r2SCAN meta-GGA run on Ba2GaNbO6 (P4/mmm), -0.8% uniaxial strain along [100] finished: cell volume per atom = 13 Å3/atom
DFT-LDA run on potassium niobate (Pm-3m), ε_[001] = +1%, uniaxial finished: cell volume per atom = 12 Å3/atom [observed: unstrained KNbO3 (P4mm): volume 12.98 Å³/atom (diffraction)]
DFT (PBEsol) run on CdPb3Se4 (P4/mmm), ε_[110] = -3%, uniaxial finished: cell volume per atom = 26 Å3/atom
GFN1-xTB (tight binding) run on CuPt-ordered Ga2PAs finished: cell volume per atom = 23 Å3/atom
DFT-LDA run on CrPt5P (P4/mmm) finished: cell volume per atom = 14 Å3/atom
DFT-LDA run on CoCu3 (Cmmm) finished: cell volume per atom = 11 Å3/atom
PET-OMAD-S (machine-learned potential) run on Nb3TiCN3 (P3m1), -0.8% isotropic strain within the (0001) plane finished: cell volume per atom = 10 Å3/atom
r2SCAN meta-GGA run on BiSbSTe2 (Imm2) finished: cell volume per atom = 30 Å3/atom
DFT (PBEsol) run on Al6In2AsPSb6 (Cm) finished: cell volume per atom = 29 Å3/atom
SOGGA run on BaKSb (F-43m) finished: cell volume per atom = 45 Å3/atom
r2SCAN+D3(BJ) run on Sn2Ta2SSe7 (P3m1), -1.6% biaxial strain in the (0001) plane finished: cell volume per atom = 23 Å3/atom
DFT (PBEsol) run on Cd2Mg3S3Se2 (Imm2) finished: cell volume per atom = 25 Å3/atom
PET-OMAD-S (machine-learned potential) run on AlInTe2 (I4/mcm) finished: cell volume per atom = 29 Å3/atom
r2SCAN meta-GGA run on NpNi2 (R-3m), +0.5% uniaxial strain along [0001] finished: cell volume per atom = 15 Å3/atom [observed: unstrained NpNi2 (Fd-3m): volume 14.90 Å³/atom (diffraction)]
MACE-MPA-0 (machine-learned potential) run on CdPrCsSe3 (Cmcm) finished: cell volume per atom = 35 Å3/atom [observed: volume 32.43 Å³/atom (153 K, diffraction)]
DFT (PBEsol) run on Al5In2Sb6As (R3m), -4.5% isotropic strain within the (0001) plane finished: cell volume per atom = 28 Å3/atom